Computed values

crystal & symmetry & case & experiment & method & remark & calculated E$_{gap}$ [eV] \\
\hline
palladium nickel silicide (PdNi$_3$Si$_4$) & Amm2, orthorhombic & (100)-plane biaxial strain: -2% & - & optPBE-vdW & - & 0.00 \\
CaPd2Al & Pmmn & - & - & HSE12s+SOC & - & 0.00 \\
intermetallic YPd$_2$Al & P6$_3$/mmc, hexagonal & under 6 GPa & - & PBEsol & - & 0.00 \\
intermetallic ScRhCu$_2$ & P4/mmm, tetragonal & - & - & MS-B86bl & - & 0.00 \\
SnPb$_2$SiO$_8$ & Cmmm, orthorhombic & - & - & HSE06 & - & 1.27 \\
Ti2MoAlN2 & Imm2 & at 8 GPa & - & HISS & - & 0.00 \\
Y2OSeF2 & R-3m & - & - & evGW@r2SCAN & - & 4.79 \\
sodium silver aluminum sulfide (NaAgAl$_2$S$_4$) & I$\bar{4}$, tetragonal & - & - & DD-RSH-CAM & - & 4.46 \\
cesium sodium lithium antimonide (CsNaLiSb) & R3m, rhombohedral & - & - & r2SCAN & - & 0.52 \\
wurtzite gallium(III) nitride & - & uniaxial [1$\bar{1}$00] strain of +1.2% & unstrained GaN (2H, P63mc): band gap = 3.4 eV & N12-SX & - & 3.38 \\
Ba2In2O5 & P4/mmm & - & Ba2In2O5 (Ima2): optical gap = 2.94 eV (at an unstated temperature, by diffuse reflectance spectroscopy, on a polycrystal) & PBEsol & - & 0.25 \\
NiIn2 & Fm-3m & -1% biaxial strain in the (001) plane & - & r2SCAN+rVV10 & - & 0.00 \\
vanadium thallium fluoride (VTl$_2$F$_4$) & I4/mmm, tetragonal & (001)-plane biaxial strain: +2.4% & - & PBEsol & - & 0.00 \\
nickel cobalt silicide (NiCo$_2$Si$_2$) & P3m1, trigonal & - & - & r2SCAN & - & 0.00 \\
NaInI4 & I-4 & - & - & HSE06 & - & 3.74 \\
tetragonal rutile stannic oxide & - & (110)-plane biaxial strain: -3% & unstrained SnO2 (P42/mnm): band gap = 3.6 eV (300 K, optical) & RS-DDH & - & 4.03 \\
BaSrAsSbO$_6$ & Cm, monoclinic & - & - & PBEsol & - & 0.84 \\
intermetallic W$_2$Al & I4/mcm, tetragonal & - & - & mBEEF & - & 0.00 \\
Ga$_4$BAs$_4$Sb & R3m, rhombohedral & - & - & HISS & - & 0.00 \\
Ga3AlP2Sb2 & Cmm2 & - & - & QSGW & - & 1.14 \\
delafossite copper gallium oxide & R$\bar{3}$m, rhombohedral & under 5 GPa & CuGaO2 (R-3m) at ambient pressure: band gap = 2.55 eV (powder, optical absorption) & HSE06 & - & 2.58 \\
intermetallic TaNb$_2$Pt$_3$Al$_6$ & Cmmm, orthorhombic & - & - & HSE06 & - & 0.00 \\
InBr$_2$I & P$\bar{1}$, triclinic & under 2 GPa & - & r2SCAN+D3(BJ) & - & 2.37 \\
potassium sodium cadmium selenide (KNaCdSe$_2$) & I$\bar{4}$m2, tetragonal & at the lattice parameters of KNaCdTe$_2$ & - & SCAN+rVV10 & - & 1.34 \\
MgPbSn2Te4 & P2/m & +4.5% biaxial strain in the (001) plane & - & AK13 & - & 0.42 \\
SrRuZn & P-6m2 & - & - & HSEsol & doubtful: it relaxed to a cell whose proportions differ from the given one's by over 8% & 0.00 \\
Li$_3$WO$_3$F$_3$ & R3, rhombohedral & - & - & HSE06 & - & 6.41 \\
Al$_3$As$_2$Sb & P3m1, trigonal & - & - & HSE06 & - & 1.37 \\
ZrS (zirconium monosulfide) & P4/nmm, tetragonal & (110)-plane biaxial strain: +0.8% & unstrained ZrS (NaCl type, Fm-3m): band gap = 0 eV (a metal, no gap) & HSE06 & - & 0.00 \\
H$_2$CdO$_2$ & Cm, monoclinic & (001)-plane biaxial strain: +1% & H2CdO2 (P-3m1): band gap = 4.45 eV (nanostructure, 40 nm, optical absorption) & HSE06 & - & 3.43 \\
CsKGaCl5 & Imm2 & - & - & BLYP & - & 3.18 \\
Sr2H4SeS3 & Cm & -3% uniaxial strain along [001] & - & GW (G0W0 from r2SCAN) & - & 5.47 \\